| compound | symmetry | case | functional | remark | result | experimental value |
|---|---|---|---|---|---|---|
| LiCr$_3$O$_8$ | Pnnm, No. 58 | +1% strain applied along the [001] axis | DFT-r2SCAN | not the ground state | largest spin moment on one atom 2.304 μB; energy relative to the unstrained cell 0.652 meV/atom; uniaxial stress, positive in tension 1.811 GPa | - |
| Sc2MnS4 | Fd-3m | +1.6% uniaxial strain along [001] | AM05+U | - | largest spin moment on one atom 4.524 μB | unstrained Sc2MnS4 (cubic spinel, Fd-3m): ordered moment 5.27 μB (single crystal, for Mn, 1.38 K, single-crystal neutron diffraction refinement) |
| NiCO3 | R-3c | spins ferromagnetic | DFT-r2SCAN | - | largest spin moment on one atom 1.712 μB | NiCO3 (R-3c): ordered moment 1.9 μB (for Ni, at 4.5 K, by neutron diffraction, on a powder) |
| HFeO$_2$ | P$\bar{1}$, No. 2 | P = 6 GPa | r²SCANh | - | largest spin moment on one atom 4.118 μB | HFeO2 (α (goethite), Pnma) at ambient pressure: ordered moment 4 μB (for Fe) |
| ilmenite-type cobalt metatitanate | - | biaxially strained by +3% in the (10$\bar{1}$0) plane | DFT-r2SCAN | - | largest spin moment on one atom 2.550 μB | CoTiO3 (R-3): ordered moment 3.08 μB (for Co, at 1.5 K, by neutron diffraction, on a powder) |
| Fe$_3$NiTi$_2$O$_8$ | C2/c, No. 15 | - | DFT-r2SCAN | - | largest spin moment on one atom 3.640 μB | - |
| Cd$_3$CoS$_4$ | Amm2, No. 38 | - | DFT-PBE | - | largest spin moment on one atom 2.341 μB | - |
| KMnS$_2$ | C2/c, No. 15 | - | DFT-PBE | - | largest spin moment on one atom 1.714 μB | - |
| manganese monoxide | R$\bar{3}$m, No. 166 | biaxially strained by -0.5% in the (0001) plane | WC | - | largest spin moment on one atom 4.349 μB | unstrained MnO (NaCl type, rhombohedrally distorted, R-3m): ordered moment 4.7 μB (for Mn) |
| SrLaCoO$_4$ | Cmcm, No. 63 | - | DFT-PBE | doubtful | largest spin moment on one atom 1.049 μB | - |
| Mn$_3$NiF$_8$ | P$\bar{4}$2m, No. 111 | - | DFT-PBEsol | - | largest spin moment on one atom 4.413 μB | - |
| Cs$_2$CoSe$_2$ | Ibam, No. 72 | biaxially strained by +1.6% in the (100) plane | DFT-PBEsol | not the ground state | largest spin moment on one atom 2.134 μB; energy relative to the unstrained cell 2.215 meV/atom; mean in-plane stress, positive in tension 0.647 GPa | - |
| NaMn$_7$O$_7$F | P3m1, No. 156 | -0.8% strain applied along the [0001] axis | DFT-PBE | not the ground state | largest spin moment on one atom 4.009 μB; energy relative to the unstrained cell 0.164 meV/atom; uniaxial stress, positive in tension -0.399 GPa | - |
| KNa$_2$NiF$_5$ | P4/mbm, No. 127 | - | DFT-r2SCAN | - | largest spin moment on one atom 1.720 μB | - |
| Mn$_4$InFeO$_7$ | P6$_3$/mmc, No. 194 | - | PBE+U | - | largest spin moment on one atom 4.580 μB | - |
| Na$_8$CrO$_6$ | P6$_3$cm, No. 185 | - | PBE+U | - | largest spin moment on one atom 1.980 μB | - |
| Li$_4$MnCo$_3$O$_8$ | R$\bar{3}$m, No. 166 | biaxially strained by -2% in the (0001) plane | DFT-PBEsol | - | largest spin moment on one atom 2.257 μB | - |
| NaLiMn4S8 | F-43m | - | DFT-r2SCAN | - | largest spin moment on one atom 3.424 μB | - |
| NaMnBi | P4/nmm, No. 129 | biaxially strained by -1.5% in the (110) plane | vdW-DF-cx | - | largest spin moment on one atom 4.137 μB | unstrained NaMnBi (P4/nmm): ordered moment 4.5 μB (powder, for Mn, 16 K, neutron diffraction) |
| Pb2FeNbO6 | Pmm2 | - | DFT-r2SCAN | - | largest spin moment on one atom 4.061 μB | PbFe0.5Nb0.5O3 (alloy, rhombohedral perovskite, R3): ordered moment 0.8 μB (polycrystal, for Fe, 77 K, neutron diffraction) |
| Ba$_2$CoBiO$_6$ | I4/mmm, No. 139 | - | DFT-r2SCAN | - | largest spin moment on one atom 2.830 μB | - |
| BaGd$_2$FeSe$_5$ | I4/mcm, No. 140 | - | PBE+U | - | largest spin moment on one atom 6.900 μB | - |
| Na$_3$Fe$_2$ZnF$_9$ | P4/mmm, No. 123 | - | DFT-r2SCAN | - | largest spin moment on one atom 3.700 μB | - |
| Gd$_4$Rh$_4$Si$_3$ | C2/c, No. 15 | - | PBE+U | - | largest spin moment on one atom 6.940 μB | - |
| EuGaO$_3$ | C2/m, No. 12 | +1.6% strain applied along the [100] axis | DFT-HSE06 | - | largest spin moment on one atom 5.904 μB | - |
| ZnMn$_3$O$_7$ | R$\bar{3}$, No. 148 | - | DFT-r2SCAN | - | largest spin moment on one atom 2.940 μB | - |
| Li$_7$Mn$_4$CoO$_{12}$ | C2, No. 5 | biaxially strained by +2% in the (001) plane | PBE0 | not the ground state | largest spin moment on one atom 3.719 μB | - |
| triphylite (lithium ferrophosphate) | - | +1% strain applied along the [100] axis | BLYP | not the ground state | largest spin moment on one atom 3.609 μB | unstrained LiFePO4 (olivine, orthorhombic, Pnma): ordered moment 4.09 μB (for Fe, quoted from earlier work) |
| Cr$_2$AlGaO$_6$ | R3, No. 146 | - | DFT-PBEsol | not the ground state | largest spin moment on one atom 2.800 μB | - |
| Rb$_2$MnSe$_2$ | Ibam, No. 72 | - | rVV10 | - | largest spin moment on one atom 4.190 μB | - |
| MnTiO3 | R3c | +1.5% biaxial strain in the (0001) plane | DFT-PBE | - | largest spin moment on one atom 4.312 μB; energy relative to the unstrained cell 4.220 meV/atom; mean in-plane stress, positive in tension 4.387 GPa | unstrained MnTiO3 (R3c): ordered moment 3.9 μB (for Mn, at 2 K, by neutron diffraction) |
| Y$_2$CrMnO$_6$ | P2$_1$/c, No. 14 | - | PBE+U | - | largest spin moment on one atom 3.870 μB | - |